First-principles data

With HSE06 hybrid DFT, we obtain for silicon carbide (SiC) (space group P-3m1) a calculated least direct gap of 2.78 eV and a density of 3.17 g/cm³. When SiC (3C, F-43m) is measured, the smallest direct gap is 6.0 eV (298 K). When SiC (moissanite, P63mc) is measured, the density is 3.22 g/cm³ (synthetic).
With HSE06 hybrid DFT, we obtain for BiSb3Te6 (space group R3m) a calculated least direct gap of 0.59 eV and a calculated band gap with spin-orbit coupling of 0.08 eV. Measurements on BiSb3Te6 (alloy, R-3m) find a band gap of 0.17 eV (FTIR absorption edge).
With r2SCAN meta-GGA, we obtain for KNaSi4O9 (space group P-1) a calculated least direct gap of 4.93 eV.
With HSE06 hybrid DFT, we obtain for magnesium tantalate (MgTa2O6) (space group P4_2/mnm) a calculated least direct gap of 4.50 eV, a density of 7.82 g/cm³ and an energy above competing phases of -37 meV/atom. Experimentally, it has an optical gap of 4.28 eV (at an unstated temperature, from the absorption edge in transmission, on a single crystal).
Calculations on Cs7SbTe2 (space group Immm) with HSE06 hybrid DFT yield a calculated least direct gap of 1.04 eV and a calculated band gap with spin-orbit coupling of 0.93 eV.
Calculations on Al4PS2Br5 (space group Cmc21) with HSE06 hybrid DFT yield a calculated least direct gap of 4.47 eV and a calculated band gap with spin-orbit coupling of 4.28 eV.
With r2SCAN meta-GGA, we obtain for MgMoNaO6Y (space group Pc) a calculated least direct gap of 2.80 eV.
With HSE06 hybrid DFT, we obtain for ordered Mg0.25Zn0.75Se (space group P-43m) a calculated least direct gap of 2.69 eV and a calculated band gap with spin-orbit coupling of 2.55 eV.
Calculations on Mg3SiO4F2 (space group P-1) with HSE06 hybrid DFT yield a calculated least direct gap of 6.99 eV and a density of 3.32 g/cm³. In the lab, Mg3SiO4F2 (fluor-norbergite, Pnma) shows a density of 3.194 g/cm³ (X-ray density).
Calculations on AsO5Ta (space group Pca2_1) with HSE06 hybrid DFT yield a calculated least direct gap of 5.37 eV.
With HSE06 hybrid DFT, we obtain for BiKNaS2 (space group Pc) a calculated least direct gap of 2.30 eV.
With HSE06+D3, we obtain for MoSSe3W (space group P-3m1) a calculated least direct gap of 1.80 eV, a calculated band gap with spin-orbit coupling of 0.97 eV, a density of 8.29 g/cm³ and an energy above competing phases of 25 meV/atom.
Calculations on AgAsBa2HfO3 (space group P4/nmm) with HSE06 hybrid DFT yield a calculated least direct gap of 0.41 eV and a calculated band gap with spin-orbit coupling of 0.29 eV.
With r2SCAN+U, we obtain for CrLiO4V (space group Imma) a calculated least direct gap of 1.19 eV.
With HSE06 hybrid DFT, we obtain for alpha-molybdenum ditelluride a calculated least direct gap of 1.44 eV and a calculated band gap with spin-orbit coupling of 1.06 eV. When it is measured, the smallest direct gap is 1.06 eV (spectroscopic ellipsometry) and the band gap is 1.0 eV (2H).
Calculations on tin disulfide (SnS2) (space group I-42d) with r2SCAN+rVV10 yield a calculated least direct gap of 2.14 eV. Experimentally, SnS2 (CdI2 type, P-3m1) has a smallest direct gap of 2.88 eV (single crystal, forbidden direct transitions, optical absorption).
With r2SCANh, we obtain for vysotskite (palladium sulfide) a calculated least direct gap of 0.88 eV, a density of 6.66 g/cm³ and an energy above competing phases of -146 meV/atom. Measurements on it find a band gap of 1.6 eV and a density of 6.6 g/cm³ (298 K).
With HSE06 hybrid DFT, we obtain for N2O11Ti7 (space group C2/m) a calculated least direct gap of 2.58 eV, a density of 3.94 g/cm³ and an energy above competing phases of 36 meV/atom.
With HSE06 hybrid DFT, we obtain for AgCd2GaS2Se2 (space group Cm) a calculated least direct gap of 0.98 eV and a calculated band gap with spin-orbit coupling of 0.96 eV.
With HSE06 hybrid DFT, we obtain for ordered Mg0.5Cd0.5S (space group R-3m) a calculated least direct gap of 2.64 eV and a calculated band gap with spin-orbit coupling of 2.40 eV.
With HSE06 hybrid DFT, we obtain for gallium molybdate (Ga2Mo3O12) (space group Pbcn) a calculated least direct gap of 5.35 eV and a calculated band gap with spin-orbit coupling of 5.28 eV.
Calculations on Ge2MoN4 (space group P63/mmc) with r2SCANh yield a calculated least direct gap of 2.19 eV, a calculated band gap with spin-orbit coupling of 1.31 eV, a density of 6.21 g/cm³ and an energy above competing phases of -48 meV/atom.
With HSE06 hybrid DFT, we obtain for silicon monoselenide (SiSe) (space group Cmc2_1) a calculated least direct gap of 1.14 eV.
Calculations on In2O5Si (space group Pnnm) with HSE06 hybrid DFT yield a calculated least direct gap of 4.03 eV, a calculated band gap with spin-orbit coupling of 3.88 eV, a density of 4.90 g/cm³ and an energy above competing phases of 52 meV/atom.
Calculations on chalcopyrite magnesium germanium arsenide with HSE06 hybrid DFT yield a calculated least direct gap of 1.57 eV and a calculated band gap with spin-orbit coupling of 1.51 eV.
With HSE06 hybrid DFT, we obtain for Cs2O2Pd (space group I4/mmm) a calculated least direct gap of 2.09 eV.
With HSE06 hybrid DFT, we obtain for Ag11As3GaGdSe16 (space group Cm) a calculated least direct gap of 0.84 eV.
Calculations on Mg2RhSb3O10(OH)2 (space group P-1) with DFT (PBEsol) yield a calculated least direct gap of 0.57 eV.
Calculations on BaLiO6OsSr (space group F-43m) with HSE06 hybrid DFT yield a calculated least direct gap of 0.24 eV.
With r2SCAN+rVV10, we obtain for HgF2·H2O (space group Pnma) a calculated least direct gap of 2.36 eV.
With HSE06 hybrid DFT, we obtain for copper vanadium selenide (Cu3VSe4) (space group Fmm2) a calculated least direct gap of 1.69 eV and a calculated band gap with spin-orbit coupling of 1.37 eV.
Calculations on NaLiTe (space group Pnma) with HSE06 hybrid DFT yield a calculated least direct gap of 3.23 eV.